Compound, Symmetry, Case, Theory, Result, experiment
Sc5SbTe4, R-3m, (10-11) facet, r²SCAN+rVV10, surface energy 0.9 J/m², -
Cu2MgSiS4, I-42m, (001) facet, r²SCAN+rVV10, surface energy 0.6 J/m², -
MgZr8, I4/mmm, gap: HSE06, "Meep, on PBEsol", mask's difference in best focus between two pitches 16.0 nm; contrast of the mask's dense lines 93.1 %, -
BiCuPdS3, P212121, -, r²SCAN, formation energy -0.4 eV per atom, -
distrontium zinc disilicate (Sr2ZnSi2O7), P-421m, -, DD-RSH-CAM with spin-orbit coupling, calculated excess of the least direct gap over the band gap by DD-RSH-CAM 0.42 eV, -
perovskite thallium manganese trifluoride, -, -, HSE06, calculated band gap 4.4 eV, -
barium yttrium oxide (BaY2O4), Pnma, -, Boltzmann equation in the hybrid HSE06, "share of the lattice thermal conductivity that is tunnelling between modes at 300 K by the Boltzmann equation in HSE06 8.01 %; ratio of the best direction's lattice thermal conductivity to the worst's at 300 K by the Boltzmann equation in HSE06 2.63; lattice thermal conductivity in its worst direction at 300 K by the Boltzmann equation in HSE06 3.10 W/(m K); mean width of the phonons, as a share of their frequency, in HSE06 at 300 K 2.3 %; mean lattice thermal conductivity at 300 K by the Boltzmann equation in HSE06 4.97 W/(m K)", "thermal conductivity 3.9 W/(m K) (polycrystal, 88% dense, 298 K, laser flash with Neumann-Kopp heat capacity)"
MgGa2SnAs4, I-42m, "gap: HSE06, wavelength: 589, thickness: 500", "r²SCAN with independent particles and HSE06's gap, at long wavelengths", long-wave refractive index by independent particles 3.203; long-wave birefringence by independent particles 0.018, -
Ti5Sn2, C2/m, -, r²SCAN, largest atomic moment 0.88 μB; magnetisation 0.00 T; size of the spin polarisation at Fermi level 0.00 %; lead of parallel spins over the best other order -7 meV per magnetic atom, -
Li5Ca3Ag2, P4/mbm, -, linear response in r²SCAN, electron-phonon coupling λ 0.30, -
Ba6ThO8, Fm-3m, -, Boltzmann equation in r²SCAN, "share of the lattice thermal conductivity that is tunnelling between modes at 300 K by the Boltzmann equation in r2SCAN 23.64 %; ratio of the best direction's lattice thermal conductivity to the worst's at 300 K by the Boltzmann equation in r2SCAN 1.00; lattice thermal conductivity in r2SCAN at 300 K in the worst direction 1.61 W/(m K); mean width of the phonons, as a share of their frequency, at 300 K by the Boltzmann equation in r2SCAN 7.88 %; mean lattice thermal conductivity at 300 K by the Boltzmann equation in r2SCAN 1.61 W/(m K)", -
gadolinium chromium borate (GdCr3(BO3)4), R32, -, r²SCAN+U, magnetic moment 0.8 μB per atom, -